Computed values

According to r²SCAN+D3(BJ), Sn₂ZrS₃Se₃ [P3m1] (+0.75% uniaxial deformation along [112̄0]) (remark: without LO-TO splitting) has a highest-frequency Γ mode without LO–TO splitting of 331 cm⁻¹. According to PET-MAD-S 1.6 (machine-learned potential), Hf₂MgC [R3m] (remark: without LO-TO splitting) has a highest-frequency Γ mode without LO–TO splitting of 573 cm⁻¹. At the PBEsol level, half-Heusler TiPtGe [F-43m] (+1.5% biaxial strain in the (110) plane) (remark: without LO-TO splitting) shows a highest-frequency Γ mode without LO–TO splitting of 244 cm⁻¹. At the PBEsol level, AlTlLi₂Se₄ [I4̄] (-3% biaxial strain in (001), no Poisson relaxation) (remark: without LO-TO splitting) shows a highest-frequency Γ mode without LO–TO splitting of 423 cm⁻¹. According to SevenNet-l3i5 (machine-learned potential), Ni₂ZnCa₂ [Immm] (+0.8% equibiaxial strain in (100)) (remark: without LO-TO splitting) has a highest-frequency Γ mode without LO–TO splitting of 217 cm⁻¹. According to PBEsol, CuY₂Ge [Amm2] (remark: without LO-TO splitting) has a highest-frequency Γ mode without LO–TO splitting of 205 cm⁻¹. At the r²SCAN+D3(BJ) level, GaBNAs [P6̄m2] (at 1 GPa) (remark: without LO-TO splitting) shows a highest-frequency Γ mode without LO–TO splitting of 946 cm⁻¹. According to HSE06, Pt₄CrHf [Pmmm] (remark: not the ground state; doubtful; without LO-TO splitting) has a highest-frequency Γ mode without LO–TO splitting of 209 cm⁻¹. According to r2SCAN, D03 Fe₃Si (-3.6% uniaxial deformation along [110]) (remark: without LO-TO splitting) has a highest-frequency Γ mode without LO–TO splitting of 375 cm⁻¹. According to PBEsol, Pt₃Nb₂ [Immm] (remark: without LO-TO splitting) has a highest-frequency Γ mode without LO–TO splitting of 220 cm⁻¹. According to SevenNet-l3i5 (machine-learned potential), CuNiTe [F4̄3m] (at 20 GPa) (remark: without LO-TO splitting) has a highest-frequency Γ mode without LO–TO splitting of 224 cm⁻¹. According to HISS, RhV [Cmmm] (remark: without LO-TO splitting) has a highest-frequency Γ mode without LO–TO splitting of 386 cm⁻¹. According to HSE06, Lu₂C₃N₆ [R3̄c] (same cell size and shape as Sc₂C₃N₆) (remark: without LO-TO splitting) has a highest-frequency Γ mode without LO–TO splitting of 2402 cm⁻¹. As measured, unstrained Lu2C3N6 (R-3c) has a highest zone-centre phonon of 2080 cm⁻¹ (infrared). At the MACE-MPA-0 (machine-learned potential) level, RhIrMo₂ [P4/mmm] (remark: without LO-TO splitting) shows a highest-frequency Γ mode without LO–TO splitting of 157 cm⁻¹. According to HSE06, rutile GeO₂ [P4₂/mnm] ([001], [110] shear strain component = +1.5%) (remark: without LO-TO splitting) has a highest-frequency Γ mode without LO–TO splitting of 867 cm⁻¹. Measurements on unstrained GeO2 (rutile-type, P42/mnm) find a highest zone-centre phonon of 873 cm⁻¹ (300 K, micro-Raman spectroscopy). At the r2SCAN level, monoclinic Ga₂S₃ (-1.2% equibiaxial strain in (001)) (remark: without LO-TO splitting) shows a highest-frequency Γ mode without LO–TO splitting of 408 cm⁻¹. Experiment gives unstrained Ga2S3 (Cc) a highest zone-centre phonon of 407 cm⁻¹ (powder, Raman scattering). At the MACE-MPA-0 (machine-learned potential) level, CoIrSrB₂ [I4̄m2] (remark: without LO-TO splitting) shows a highest-frequency Γ mode without LO–TO splitting of 593 cm⁻¹. At the PET-OMat-S (machine-learned potential) level, HfTi₂N₃ [Immm] (remark: without LO-TO splitting) shows a highest-frequency Γ mode without LO–TO splitting of 569 cm⁻¹. According to SevenNet-l3i5+D3(BJ) (machine-learned potential), CuAu-ordered CuInS2 [P-4m2] (+3% biaxial strain in the (110) plane) (remark: without LO-TO splitting) has a highest-frequency Γ mode without LO–TO splitting of 294 cm⁻¹. Measurements on unstrained CuInS2 (I-42d) find a highest zone-centre phonon of 328 cm⁻¹ (infrared spectroscopy). According to HISS, Sn₂InAg [P4/mmm] ([100], [001] shear strain component = +6.75%) (remark: without LO-TO splitting) has a highest-frequency Γ mode without LO–TO splitting of 110 cm⁻¹. At the PBEsol level, Co3Al2Ge2 [Immm] (+0.5% biaxial strain in the (100) plane) (remark: without LO-TO splitting) shows a highest-frequency Γ mode without LO–TO splitting of 381 cm⁻¹. According to PBEsol, GaAlAu₄Mg₂Ca₂ [C222] (remark: without LO-TO splitting) has a highest-frequency Γ mode without LO–TO splitting of 323 cm⁻¹. According to HSE06, Pb4Cd2Se5Te [P-3m1] (remark: without LO-TO splitting) has a highest-frequency Γ mode without LO–TO splitting of 156 cm⁻¹. According to SevenNet-0 (machine-learned potential), PbSi₅C₄Ge₂ [P3m1] (remark: doubtful: it relaxed to a cell whose proportions differ from the given one's by over 8%; without LO-TO splitting) has a highest-frequency Γ mode without LO–TO splitting of 778 cm⁻¹. According to MACE-MPA-0 (machine-learned potential), NbScSr₂O₆ [C2/m] (remark: without LO-TO splitting) has a highest-frequency Γ mode without LO–TO splitting of 763 cm⁻¹. According to PBEsol, TaNO [I41md] (+0.75% biaxial strain in the (001) plane) (remark: without LO-TO splitting) has a highest-frequency Γ mode without LO–TO splitting of 780 cm⁻¹. Experimentally, unstrained TaNO (P21/c) has a highest zone-centre phonon of 835 cm⁻¹ (powder, Raman at ambient conditions). At the PBEsol level, HgLi₂GeS₂Se₂ [C2] (remark: without LO-TO splitting) shows a highest-frequency Γ mode without LO–TO splitting of 398 cm⁻¹. At the HSE06 level, Fe3Rh4Ge [P4/mmm] (at 8 GPa) (remark: without LO-TO splitting) shows a highest-frequency Γ mode without LO–TO splitting of 298 cm⁻¹. At the r2SCAN level, Ga₂AsBi [I4̄2d] (same cell size and shape as Al₂AsBi) (remark: without LO-TO splitting) shows a highest-frequency Γ mode without LO–TO splitting of 244 cm⁻¹. At the PET-OMat-S (machine-learned potential) level, OsTaLiSi [F4̄3m] (remark: without LO-TO splitting) shows a highest-frequency Γ mode without LO–TO splitting of 447 cm⁻¹. According to r2SCAN, InPd₃Mg₂ [R3̄m] (remark: without LO-TO splitting) has a highest-frequency Γ mode without LO–TO splitting of 298 cm⁻¹. At the PBEsol level, SnAuLa [P6₃mc] (+1% equibiaxial strain in (0001)) (remark: without LO-TO splitting) shows a highest-frequency Γ mode without LO–TO splitting of 150 cm⁻¹.